Simulation summary

crystal	symmetry	system	measured	functional	result
MgLu2RhO6	R-3	-	-	DFT-r2SCAN	calculated energy band gap 0.0 eV
RbHgScF6	P312	uniaxial strain ε = -2.4% along [11-20]	-	PET-OMat-S+D3(BJ) (machine-learned potential)	strain energy per atom 0.816 meV per atom; stress along the uniaxial loading direction (positive for tension) -0.534 GPa
hexagonal FeGe	P6/mmm	-	FeGe (cubic B20, P213): saturation moment per atom = 0.5 μB	HISS	net magnetic moment μ 1.3 μB/atom
SrLa2S2F4	I4/mmm	-1% biaxial strain in the (001) plane	-	DFT-PBEsol	strain energy per atom 1.731 meV per atom; average in-plane stress (tensile positive) -1.599 GPa